{"compound": "CuI", "space_group": "P3m1", "system": "-2% biaxial strain in the (0001) plane", "method": "MACE-MPA-0+D3(BJ) (machine-learned potential)", "cell volume per atom [A^3/atom]": 24.5, "lab value": "unstrained CuI (F-43m): volume 29.08 Å³/atom (diffraction)"}
{"compound": "Nb₂O₂F₃", "space_group": "C2/c", "method": "r²SCAN", "cell volume per atom [A^3/atom]": 12.9, "lab value": "volume 12.79 Å³/atom (296 K, diffraction)"}